anatase-type zirconium oxide by GW (G0W0 from PBE) => calculated bandgap energy 5.7 eV [experimental value: ZrO2 (phase not stated): band gap 5.7 eV (approximate)]
ordered ZnTe0.5Se0.5 (P-4m2), -0.5% isotropic strain within the (100) plane by DFT (PBE) => cell volume per atom 26 Å^3/atom
Ga3Al3PAs5 (P3m1) by DFT-LDA => cell volume per atom 22 Å^3/atom
Pd3AuCuSn (P3m1) by DFT (PBE) => ρλ along the c-axis 14.60 10⁻¹⁶ Ω m²
ordered MoS1.5Se0.5 (P3m1), +3% [1-100] uniaxial strain, lateral dimensions fixed by GFN1-xTB (tight binding) (remark: doubtful: it relaxed to a cell whose proportions differ from the given one's by over 8%) => calculated minimum direct band gap 0.793 eV
C15 TaV2 (Fd-3m), +2.4% isotropic strain within the (001) plane by PET-OMAD-S (machine-learned potential) => cell volume per atom 15 Å^3/atom [experimental value: unstrained TaV2 (Fd-3m): volume 15.29 Å³/atom (diffraction)]
Ta4CN (P312), -0.8% biaxial strain in the (11-20) plane by DFT (PBEsol) => DOS near E_F (about ±0.4 eV) 0.321 states/eV per atom, strain energy 2.884 meV per atom, avg. in-plane stress (+ = tension) -4.273 GPa
yttrium tantalate (YTaO4) (P-4m2), under 4.5 GPa by DFT (PBEsol) => calculated minimum direct band gap 2.853 eV [experimental value: YTaO4 (C2/c) at ambient pressure: band gap 5.0 eV (transmittance)]